Simulation summary

UWB4 (uranium tungsten boride) (Cmmm), +3% equibiaxial strain in (001) | AM05+SOC (remark: doubtful) | magnetization M: 0.00 μ_B/atom
CeSi (cerium silicide) (Pnma) | rMS-RPBEl | magnetization M: 0.48 μ_B/atom; vs lab value: saturation moment per atom = 0.875 μB (orthorhombic FeB-type, single crystal)
Co-Ni-Sn compound Co2NiSn (P4/mmm) | LDA | magnetization M: 0.50 μ_B/atom
lithium niobate-type TiFeO3 | TPSS | magnetization M: 0.80 μ_B/atom
Ni-Au compound Ni3Au (I4/mmm) | PBEsol | magnetization M: 0.40 μ_B/atom; vs lab value: Ni0.75Au0.25 (alloy, Fm-3m): saturation moment per atom = 0.32 μB (quenched solid solution, from saturation magnetisation extrapolated to 0 K)
IrAl2BiO8 (iridium aluminum bismuth oxide) (Cmmm), fixed IrIn2BiO8 cell | HSE06 | magnetization M: 0.17 μ_B/atom
Ni-Fe-Co compound Ni2FeCo (I-4m2) | PBEsol | magnetization M: 1.35 μ_B/atom
Ru-Fe-Al compound Ru4FeAl3 (P4/mmm), uniaxial [001] strain of -1.5% | MS-PBEl | magnetization M: 0.00 μ_B/atom
Li2YbGdF8 (lithium ytterbium gadolinium fluoride) (I-4) | PBEsol (remark: 4f moments left out) | magnetization M: 0.58 μ_B/atom
Cr-Pt compound CrPt4 (P-1), -3.6% equibiaxial strain in (100) | LDA | magnetization M: 0.00 μ_B/atom
Cs2KVBr6 (cesium potassium vanadium bromide) (Fm-3m), FM state | PBEsol | magnetization M: 0.20 μ_B/atom
Mn-Co-In compound Mn2Co3In (P-3m1) | r²SCAN | magnetization M: 1.52 μ_B/atom
Y2Ni3MnGe4 (P-4m2) | v2-sregTM | magnetization M: 0.31 μ_B/atom
CuAl2-type FeSn2 | PBEsol+SOC | magnetization M: 0.47 μ_B/atom
MnTe2 (manganese telluride) (Cmce) | SOGGA11 | magnetization M: 1.05 μ_B/atom
WMnSe4 (tungsten manganese selenide) (C2/m) | LDA | magnetization M: 0.37 μ_B/atom
Ag2CuF4 (silver copper fluoride) (Cmce) | SCAN | magnetization M: 0.14 μ_B/atom
Sc-Fe-Al compound ScFeAl2 (Cmcm), (100)-layered antiferromagnetic order | PBEsol | magnetization M: 0.00 μ_B/atom
Zr2VS4Te2 (Cm) | HSE03 | magnetization M: 0.19 μ_B/atom
WVS2Se2 (P-6m2) | r²SCAN | magnetization M: 0.16 μ_B/atom
CsFeO6I (P312), under 5 GPa | rMGGAC | magnetization M: 0.22 μ_B/atom
Cr-Ir compound CrIr3 (P6_3/mmc), uniaxial ε_[0001] = +2.25%, ε⊥ = 0 | r²SCAN | magnetization M: 0.25 μ_B/atom
Nb-Mo-Co compound NbMoCo10 (R-3) | PBEsol | magnetization M: 0.85 μ_B/atom
TaNbVWTe8 (Cm) | r²SCAN+rVV10 | magnetization M: 0.14 μ_B/atom
Ti-Fe-Ga compound TiFeGa (I4mm) | r²SCAN+SOC (remark: doubtful) | magnetization M: 0.27 μ_B/atom
Mn-Fe-Ni compound MnFe2Ni (P4/mmm) | PBEsol+SOC (remark: doubtful) | magnetization M: 0.70 μ_B/atom
InFeIr2 (Fm-3m), on the lattice of MgFeIr2 | PBEsol | magnetization M: 1.05 μ_B/atom
EuC2 (C2/c) | r²SCAN+SOC | magnetization M: 2.26 μ_B/atom; vs lab value: EuC2 (I4/mmm): saturation moment per atom = 2.333 μB (magnetization)
Co-In-Ni compound Co5In2Ni (R3m), +1% equibiaxial strain in (10-10) | HSE06 | magnetization M: 1.34 μ_B/atom
Pd-Co-Cu compound PdCoCu4 (Pmmm) | r²SCAN | magnetization M: 0.30 μ_B/atom
CuTiO3 (copper titanium oxide) (P-1) | mTASK | magnetization M: 0.00 μ_B/atom
Lu-Mn-Sn compound LuMn2Sn2 (I4/mmm), -4.5% biaxial strain in (100), no Poisson relaxation | PBEsol (remark: not the ground state) | magnetization M: 0.21 μ_B/atom